Computed values

## Li2CrOF5 [Cm, monoclinic]
PBEsol results
remark: without LO-TO splitting
highest zone-center phonon frequency: 1067 cm⁻¹

## ZrV2C2 [R-3m, rhombohedral]
PBEsol results
remark: without LO-TO splitting
highest zone-center phonon frequency: 613 cm⁻¹

## Ca4BiTe2Br [I4/mmm, tetragonal], at 2 GPa
PBEsol0 results
remark: without LO-TO splitting
highest zone-center phonon frequency: 202 cm⁻¹

## ordered CdSiP1.5Sb0.5 [C2, monoclinic]
PET-OMat-S (machine-learned potential) results
remark: without LO-TO splitting
highest zone-center phonon frequency: 450 cm⁻¹

## ordered Cd0.4Hg0.6Te [R3m, rhombohedral], -3% biaxial strain in the (0001) plane, other dimensions held
Stillinger-Weber (force field) results
remark: without LO-TO splitting
highest zone-center phonon frequency: 208 cm⁻¹

## rock-salt SrO [Fm-3m]
r2SCAN results
remark: without LO-TO splitting
highest zone-center phonon frequency: 217 cm⁻¹
measured: highest zone-centre phonon = 224 cm⁻¹

## LiIrSe2 [R-3m]
BEEF-vdW results
remark: without LO-TO splitting
highest zone-center phonon frequency: 196 cm⁻¹

## Ba2Cd3AuGe4 [C222, orthorhombic]
r2SCAN results
remark: without LO-TO splitting
highest zone-center phonon frequency: 208 cm⁻¹

## InSbGeTe4 [R3m], +2% biaxial strain in the (0001) plane
r²SCAN+rVV10 results
remark: without LO-TO splitting
highest zone-center phonon frequency: 166 cm⁻¹

## MgPd5As [P4/mmm, tetragonal]
PBEsol results
remark: without LO-TO splitting
highest zone-center phonon frequency: 257 cm⁻¹

## Ti2N2S [I4/mmm, tetragonal], on the lattice of Hf2N2S
PET-OMAD-S (machine-learned potential) results
remark: without LO-TO splitting
highest zone-center phonon frequency: 491 cm⁻¹

## SrMgAgSn2 [I-4m2, tetragonal]
r2SCAN results
remark: without LO-TO splitting
highest zone-center phonon frequency: 237 cm⁻¹